Computed values

In2GaAlSb4 (P3m1) by DFT-PBE -> ρ 5.078 g/cc, mean nearest-neighbor separation 2.758 Å, lattice constant a 4.531 Å, c-axis lattice parameter 14.96 Å, mean bond length between the Sb site and its 4 nearest neighbours 2.786 Å
WTi3N4 (P-3m1) by DFT (LDA) -> average DOS within approximately ±0.2 eV of the Fermi level 0.609 states/eV per atom
ScTaC2 (R-3m) by SevenNet-0 (machine-learned potential) (remark: without LO-TO splitting) -> highest phonon wavenumber at q = 0 (without LO–TO splitting) 715 cm⁻¹
tetragonal barium titanate (P4mm) by DFT-PBEsol -> calculated lowest direct bandgap 2.175 eV [observed: smallest direct gap 3.05 eV (tetragonal, single crystal, 298 K, from k^2 extrapolation, optical absorption edge)]
NiCu3Al (R3m), with the lattice vectors of AgCu3Al by DFT-PBE -> mean nearest-neighbor separation 2.637 Å, mean bond length between the Ni site and its 12 nearest neighbours 2.677 Å
FeB-type hafnium monosilicide, ε_biax = -3% in the (001) plane by PET-MAD-S 1.6 (machine-learned potential) -> cell volume per atom 16.2 Å^3/atom [observed: unstrained HfSi (Pnma): volume 16.97 Å³/atom (diffraction)]
InAlAsP (P3m1) by DFT-r2SCAN -> cell volume per atom 24.3 Å^3/atom
C15 NbCo2 (Fd-3m) by DFT-PBEsol -> average DOS within approximately ±0.2 eV of the Fermi level 1.564 states/eV per atom
CsNaGeAs2 (Ima2) by DFT-PBE -> ρ 3.512 g/cc, mean nearest-neighbor separation 2.793 Å, lattice constant a 6.631 Å, b 6.790 Å, c-axis lattice parameter 15.90 Å, mean bond length between the Cs site and its 8 nearest neighbours 3.791 Å
Ge6SSe2Te3 (C2), ε_biax = +0.5% in the (001) plane by DFT-PBE -> strain energy 0.130 meV/atom, mean in-plane stress (negative in compression) 0.285 GPa
C15 ZrZn2 (Fd-3m) by PET-OMat-S (machine-learned potential) -> cell volume per atom 17.0 Å^3/atom [observed: volume 16.86 Å³/atom (diffraction)]
B2 ZrRu (Pm-3m) by DFT-PBE -> lattice constant a 3.270 Å, ρ 9.132 g/cc, mean nearest-neighbor separation 2.832 Å [observed: a = 3.253 Å (diffraction)]